Computed values

ordered ZrS1.8Se0.2 (P3m1, no. 156) / PBE (remark: doubtful: it includes the strain energy of another functional's geometry) / heat of formation: -1.56 eV/atom
Ag3Cu2NiSn2 (Pmm2) / LDA / heat of formation: 0.07 eV/atom
orthorhombic platinum silicide (Pnma, no. 62) / SevenNet-l3i5 (machine-learned potential) / heat of formation: -0.68 eV/atom; vs experiment: formation enthalpy -120 kJ/mol (298.15 K)
carbon dioxide (P6422, no. 181) / r2SCAN / heat of formation: -0.65 eV/atom
Ag9AuIn2 (Cmmm, no. 65) / LDA (remark: doubtful: it includes the strain energy of another functional's geometry) / heat of formation: 0.00 eV/atom
CRb2SV (P-6m2, no. 187) / RPBE (remark: doubtful: it includes the strain energy of another functional's geometry) / heat of formation: 0.22 eV/atom
PdNiSi4 (R-3m) / MACE-MPA-0 (machine-learned potential) (remark: doubtful: it relaxed to a cell whose proportions differ from the given one's by over 8%) / heat of formation: -0.25 eV/atom
AgAlCu (Imma, no. 74) / r2SCAN (remark: doubtful: it includes the strain energy of another functional's geometry) / heat of formation: 0.12 eV/atom
BiCa3Cl3 (Pm-3m, no. 221) / PET-OMat-S+D3(BJ) (machine-learned potential) / heat of formation: -1.96 eV/atom
G-phase Ni16Si7Zr6 / PBE / heat of formation: -0.78 eV/atom
S8Sn3Ti (R-3m, no. 166) / r2SCAN / heat of formation: -0.70 eV/atom
BaTi2SnO6 (P4/mmm) / PBEsol / heat of formation: -2.79 eV/atom
S3Se3Sn4Te2 (P3m1, no. 156) / PBE+D3(BJ) / heat of formation: -0.16 eV/atom
HfNb3 (P2/m) / MACE-MPA-0 (machine-learned potential) / heat of formation: 0.04 eV/atom
Au4Cu2Pd3In3 (P3m1) / LDA (remark: doubtful: it includes the strain energy of another functional's geometry) / heat of formation: 0.09 eV/atom
La2FeAlO6 (Fm-3m) / r2SCAN / heat of formation: -3.15 eV/atom
InN7Sc4Y2 (I4mm, no. 107) / r2SCAN (remark: doubtful: it includes the strain energy of another functional's geometry) / heat of formation: -1.78 eV/atom
TaSSe (C2) / MACE-MPA-0 (machine-learned potential) (remark: doubtful: it includes the strain energy of another functional's geometry) / heat of formation: -0.90 eV/atom
CuTa (C2/m, no. 12) / MACE-MPA-0 (machine-learned potential) / heat of formation: 0.24 eV/atom
Ag4Cr3LiO8 (R-3m, no. 166) / PBE+U / heat of formation: -1.37 eV/atom
AuPb2Sn2 (Aea2, no. 41) / r2SCAN (remark: doubtful: it includes the strain energy of another functional's geometry) / heat of formation: -0.02 eV/atom
BrPSnY (R3m, no. 160) / r2SCAN+rVV10 (remark: doubtful: it includes the strain energy of another functional's geometry) / heat of formation: -1.09 eV/atom
GeO4Sn2Zn (P4mm, no. 99) / rev-vdW-DF2 / heat of formation: -1.29 eV/atom
PtTe (R-3m, no. 166) / PBEsol (remark: doubtful: it includes the strain energy of another functional's geometry) / heat of formation: -0.26 eV/atom